Simulation summary

| formula | symmetry | case | method | remark | result | expt. |
|---|---|---|---|---|---|---|
| Cu2Al3 | P-3m1 | (0001)-oriented surface, 15.0 Å film | DFT-LDA | - | work function φ 4.41 eV | - |
| Sn3CdZnSe5 | Cm | - | PET-OMat-S (machine-learned potential) | - | cell volume per atom 26.1 A^3/atom | - |
| NiCu2Al3 | P-3m1 | (10-10) surface, 7.1 Å film | revPBE | doubtful: it includes the strain energy of another functional's geometry | surface formation energy 1.18 J/m² | - |
| SnSi4GeC4 | Cm | - | PET-OMAD-S (machine-learned potential) | - | cell volume per atom 13.0 A^3/atom | - |
| NaTiSi2O6 pyroxene | C2/c | - | DFT (PBE) | - | lattice constant a 9.932 angstrom; lattice parameter b 8.833 angstrom; unit cell dimension c 5.311 angstrom | a = 9.692, b = 8.874, c = 5.301 Å (single crystal, single-crystal X-ray diffraction, on the paper's own axes) |
| MgCd4ZnSe6 | Pm | - | DFT-LDA | - | ΔHf -0.67 eV per atom | - |
| MnPS3 | - | sheet | DFT (PBE) | - | lattice constant a 6.086 angstrom; distance between the outermost atomic planes 3.249 angstrom | - |
| HfSn3O8 | Pmmm | gallium atom occupying a tin lattice site (site 2 of 3), 1 in 6 | r2SCAN+rVV10 | - | calculated widest DOS gap near the Fermi level EF 2.363 eV; calculated E_gap (HOMO-LUMO) 0.000 eV | - |
| RuCoCuAl3 | Amm2 | (010) surface, 6.2 Å film | DFT (PBEsol) | - | work function φ 4.86 eV | - |
| RuNiSi2 | P21 | - | DFT (PBE) | doubtful: it includes the strain energy of another functional's geometry | ΔHf -0.59 eV per atom | - |
| MoN | P63/mmc | niobium atom occupying a molybdenum lattice site (site 2 of 2), 1 in 16 | r2SCAN meta-GGA | doubtful: it includes the strain energy of another functional's geometry | substitution energy -1.57 eV | - |
| LaNdB8C4 | I4/mmm | - | DFT-LDA | not the ground state | total magnetic moment per atom 0.23 Bohr magnetons per atom | - |
| SnSi3 | C2/m | (110)-oriented surface, 3.9 Å film, hydrogen-capped | DFT (PBEsol) | - | surface energy γ relative to the bulk crystal and gas-phase H2 0.275 J/m² | - |
| Ti3CN2 | Immm | (001)-oriented surface, 18.0 Å film | MACE-MPA-0 (machine-learned potential) | - | surface formation energy 2.74 J/m² | - |
| NaBiS2 | Fdd2 | (010) surface, 11.6 Å film | HSE06@PBE | - | calculated electronic band gap 1.34 eV | NaBiS2 (alloy, Fm-3m): band gap 1.4 eV (nanostructure, optical absorption) |
| Mo4S7Se | P3m1 | arsenic atom occupying a sulfur lattice site (site 3 of 7), 14.3% As | r2SCAN+D3(BJ) | - | lattice constant a 3.182 angstrom; unit cell dimension c 25.03 angstrom; average of the 3 shortest interatomic distances from the doping site 2.617 angstrom; change in average atomic volume 0.691 % | - |
| GaInSb2 | P3m1 | (11-20)-oriented surface, 6.8 Å film | DFT (PBE) | - | calculated min. direct gap 0.962 eV | bulk Ga0.5In0.5Sb (alloy, F-43m): band gap 0.34 eV |
| In3Al2GaP3As3 | Cm | - | PET-OMAD-S (machine-learned potential) | - | Hill-averaged shear modulus GH 32.35 GPa; Young's modulus E in the Hill approximation 83.10 GPa; VRH Poisson's ratio 0.285; calculated Vickers hardness (empirical relation) 4.884 GPa; polycrystalline longitudinal elastic wave velocity vl 4.880 km s⁻¹; isotropic aggregate VS 2.678 km s⁻¹ | - |
| SnPb2Mg3Se6 | C2/m | - | DFT (PBE) | - | crystal density 5.942 g/cm^3; mean NN distance 2.859 angstrom; lattice constant a 7.136 angstrom; lattice parameter b 12.36 angstrom; unit cell dimension c 7.244 angstrom; interaxial angle β in the conventional cell 109.2 deg | - |
| YbSi | Cmcm | (001)-oriented surface, 7.7 Å film | DFT (PBEsol) | - | work function φ 3.58 eV | - |
| Cs3KNa4Se4 | P-43m | - | r2SCAN meta-GGA | - | crystal density 3.051 g/cm^3; mean NN distance 3.295 angstrom; lattice constant a 7.721 angstrom; mean interatomic distance between potassium and its 4 nearest neighbouring atoms 3.193 angstrom; mean interatomic distance between cesium and its 4 nearest neighbouring atoms 3.396 angstrom | - |
| AlNO4 | I-4 | (100)-oriented surface, 4.6 Å film | PBE+D3 | - | surface formation energy -0.71 J/m² | - |
| BaZrO3 | P4/mmm | neutral oxygen vacancy (site 2 of 2), under +1.5% of biaxial strain in the (001) plane, 30-atom cell, from the pure elements | DFT (PBE) | - | E_form 6.49 eV | - |
| ScGe2SbTe5 | P3m1 | - | rev-vdW-DF2 | - | lattice constant a 4.214 angstrom; unit cell dimension c 17.06 angstrom | - |